Q: What does r²SCAN give for hexagonal La12CoAuIn4 intermetallic (#189)?
A: The density is 6.968 g/cm³, the mean distance to the nearest neighbour is 3.146 Å, the lattice constant a is 9.004 Å, the lattice constant c is 8.086 Å and the mean distance from the Co site to its 6 nearest neighbours is 2.782 Å.

Task: estimate the GGA-PBEsol result for tetragonal ErLa2O4Cl (#123) (remark: not the ground state).
Answer: density 6.417 g/cm³, mean distance to the nearest neighbour 2.423 Å, lattice constant a 3.950 Å and mean distance from the Er site to its 8 nearest neighbours 2.387 Å

Task: estimate the GGA-PBEsol result for Au5PS4Cl2 (Cm).
Answer: density 7.612 g/cm³, lattice constant c 7.465 Å and β of the conventional cell 94.80 °

Task: estimate the r²SCAN result for tetragonal Ca5Al4Sn intermetallic (#123).
Answer: density 2.718 g/cm³, mean distance to the nearest neighbour 3.209 Å, lattice constant a 3.738 Å, lattice constant c 18.67 Å and mean distance from the Al site to its 14 nearest neighbours 3.428 Å

Q: What does r²SCAN give for tetragonal Ta8Ru3Cu intermetallic (#123)?
A: The density is 15.34 g/cm³, the mean distance to the nearest neighbour is 2.741 Å, the lattice constant a is 3.189 Å, the lattice constant c is 19.30 Å and the mean distance from the Cu site to its 8 nearest neighbours is 2.695 Å.

Task: estimate the r²SCAN result for Ta3Rh (Cmcm).
Answer: density 16.00 g/cm³, mean distance to the nearest neighbour 2.764 Å, lattice constant a 6.476 Å, lattice constant b 9.095 Å, lattice constant c 4.551 Å and mean distance from the Ta site to its 14 nearest neighbours 2.978 Å

Task: estimate the GGA-PBEsol result for tetragonal NiCd8 intermetallic (#139).
Answer: density 9.228 g/cm³, mean distance to the nearest neighbour 2.909 Å, lattice constant a 9.049 Å, lattice constant c 4.211 Å and mean distance from the Cd site to its 12 nearest neighbours 3.014 Å

Task: estimate the r²SCAN result for Cu12In3Sn (P4/mmm).
Answer: density 9.179 g/cm³, mean distance to the nearest neighbour 2.686 Å, lattice constant a 3.831 Å, lattice constant c 15.11 Å and mean distance from the Cu site to its 12 nearest neighbours 2.696 Å

Q: What does r²SCAN give for monoclinic mercury bismuth iodide Hg3BiI3 (#6)?
A: The density is 6.913 g/cm³, the mean distance to the nearest neighbour is 2.853 Å, the lattice constant a is 7.535 Å, the lattice constant b is 5.119 Å, the lattice constant c is 7.596 Å and the β of the conventional cell is 102.4 °.

Q: What does rVV10 give for C10H8N2O2Se (P-1)?
A: The density is 1.865 g/cm³, the mean distance to the nearest neighbour is 1.213 Å, the lattice constant a is 4.539 Å, the lattice constant b is 6.918 Å, the lattice constant c is 15.47 Å and the mean distance from the Se site to its first shell of neighbours is 1.701 Å.

Task: estimate the GGA-PBEsol result for tetragonal Nb5WCo4 intermetallic (#123).
Answer: density 10.24 g/cm³, mean distance to the nearest neighbour 2.646 Å, lattice constant a 3.179 Å, lattice constant c 14.19 Å and mean distance from the Co site to its 8 nearest neighbours 2.640 Å

Task: estimate the r²SCAN+rVV10 result for tetragonal Tl2Sc2As2O (#139).
Answer: density 6.992 g/cm³, mean distance to the nearest neighbour 2.625 Å, lattice constant a 4.272 Å, lattice constant c 17.29 Å and mean distance from the Tl site to its 14 nearest neighbours 3.610 Å

Q: What does r²SCAN give for trigonal Hf6CO2 (#162)?
A: The density is 13.22 g/cm³, the mean distance to the nearest neighbour is 2.250 Å, the lattice constant a is 5.608 Å, the lattice constant c is 5.142 Å and the mean distance from the Hf site to its 3 nearest neighbours is 2.271 Å.

Task: estimate the r²SCAN result for orthorhombic molybdenum phosphide MoP2 (#36).
Answer: density 5.923 g/cm³, mean distance to the nearest neighbour 2.268 Å, lattice constant a 3.162 Å, lattice constant b 11.20 Å, lattice constant c 5.000 Å and shortest distance from Mo to another atom 2.482 Å
In experiments on MoP2 (Cmc21), a = 3.13, b = 11.12 Å (single crystal, single-crystal X-ray diffraction, on the paper's own axes).

Q: What does rev-vdW-DF2 give for orthorhombic GeSb2 (#55)?
A: The density is 5.844 g/cm³, the mean distance to the nearest neighbour is 2.694 Å, the lattice constant a is 10.80 Å, the lattice constant b is 15.81 Å, the lattice constant c is 4.207 Å and the mean distance from the Sb site to its 3 nearest neighbours is 2.774 Å.

Task: estimate the r²SCAN result for cubic lithium lutetium nickel silicide LiLuNiSi (#216).
Answer: density 7.902 g/cm³, mean distance to the nearest neighbour 2.637 Å, lattice constant a 6.090 Å and mean distance from the Lu site to its 8 nearest neighbours 2.637 Å

Task: estimate the GGA-PBEsol result for LaPtGe2 (Cmcm).
Answer: density 9.639 g/cm³, mean distance to the nearest neighbour 2.668 Å, lattice constant a 4.365 Å, lattice constant b 17.17 Å, lattice constant c 4.407 Å and mean distance from the Ge site to its first shell of neighbours 2.507 Å
In experiments on it, a = 4.377, b = 17.186, c = 4.394 Å (X-ray diffraction, on the paper's own axes).

Q: What does r²SCAN give for monoclinic calcium gold sulfide Ca4Au2S (#11)?
A: The density is 4.728 g/cm³, the mean distance to the nearest neighbour is 2.761 Å, the lattice constant a is 7.107 Å, the lattice constant b is 7.004 Å, the lattice constant c is 8.601 Å and the β of the conventional cell is 105.9 °.

Q: What does r²SCAN give for orthorhombic UMo2 intermetallic (#63)?
A: The density is 12.98 g/cm³, the mean distance to the nearest neighbour is 2.665 Å, the lattice constant a is 6.065 Å, the lattice constant b is 8.925 Å, the lattice constant c is 8.126 Å and the mean distance from the Mo site to its first shell of neighbours is 2.831 Å.

Q: What does HSE give for tetragonal sodium molybdenum indium fluoride NaMoIn2F6 (#123) (P4/mmm site ordering, fraction of unlike pairs = 33%)?
A: The density is 4.721 g/cm³ and the mean distance to the nearest neighbour is 2.217 Å.

Task: estimate the r²SCAN result for monoclinic La4PdIrSn8 intermetallic (#8).
Answer: density 7.834 g/cm³, mean distance to the nearest neighbour 2.879 Å, lattice constant a 9.183 Å, lattice constant b 9.146 Å, lattice constant c 9.391 Å and β of the conventional cell 104.2 °

Q: What does r²SCAN+rVV10 give for Zn3CdSn2O6 (P4mm)?
A: The density is 5.886 g/cm³, the mean distance to the nearest neighbour is 2.071 Å, the lattice constant a is 3.933 Å, the lattice constant c is 11.71 Å and the mean distance from the Zn site to its 4 nearest neighbours is 2.017 Å.

Q: What does GGA-PBEsol give for orthorhombic Ni4Pt3 intermetallic (#44)?
A: The density is 15.48 g/cm³, the mean distance to the nearest neighbour is 2.502 Å, the lattice constant a is 2.656 Å, the lattice constant b is 3.569 Å, the lattice constant c is 18.57 Å and the mean distance from the Ni site to its 12 nearest neighbours is 2.585 Å.

Q: What does r²SCAN give for tetragonal Ba2Pt4Sn3Bi intermetallic (#115)?
A: The density is 10.83 g/cm³, the mean distance to the nearest neighbour is 2.888 Å, the lattice constant a is 4.836 Å, the lattice constant c is 10.62 Å and the mean distance from the Pt site to its first shell of neighbours is 2.744 Å.